DFT results

MS2 gives NiZrHfP (space group P21/m) (remark: doubtful: it includes the strain energy of another functional's geometry) a formation energy of -1.0 eV/atom. PBE predicts that Ge3Si2C (space group I-4m2) (remark: doubtful) has a density of states within about 0.2 eV of the Fermi level of 0.033 states/eV per atom. LDA gives a two-dimensional (2D) nanosheet of vanadium(III) chloride (remark: not the ground state) a largest spin moment on one atom of 1.717 μB. SevenNet-l3i5+D3(BJ) (machine-learned potential) gives selenium (space group P3121) (1.5 GPa) a volume of 24 Å³/atom. In experiments on Se (P3121) at ambient pressure, the volume is 26.10 Å³/atom (diffraction). LDA predicts that 3R-molybdenum diselenide ((0001) in-plane biaxial strain of +0.75%) has a volume of 19 Å³/atom. revTPSS gives a two-dimensional (2D) nanosheet of ordered W0.5Mo0.5O3 (uniaxially strained by +0.5% along a shortest lattice vector) (remark: doubtful) an electron affinity of 6.8 eV. PBEsol gives 2H-SiC (space group P63mc) (-1% uniaxial strain along [11-20]) a mean transverse strain of 0.145 %. r2SCAN gives SnTi2Pb3O9 (space group P4/mmm) (3 GPa) a computed band gap of 2.1 eV.